We ran r2SCAN on InAuCuSb in P3m1, No. 156 and found that its electronic DOS in a window of about ±0.2 eV centered on the Fermi energy is 0.297 states/eV per atom and its mean Fermi velocity ⟨v$_F$⟩ is 10.12 10⁵ m/s.
We ran PBEsol on pyrite-type FeTe$_2$ and found that its average volume per atom is 19.7 Å^3/atom. In the lab, FeTe2 (Pnnm) shows a volume of 21.44 Å³/atom (diffraction).
We ran r2SCAN on CaZn2P2 in P-3m1 (-1% uniaxial strain along [0001]) and found that its m$_h$* (harmonic average over directions) is 0.242 m₀, its energy difference ΔE with respect to the unstrained lattice is 0.637 meV atom⁻¹ and its applied uniaxial stress (σ > 0 for tension) is -1.173 GPa.
We ran GW (G0W0@PBE) on FeSi-type OsSi and found that its calculated minimum direct energy gap is 0.893 eV. Measurements on OsSi (P213) find a band gap of 0.34 eV (cubic).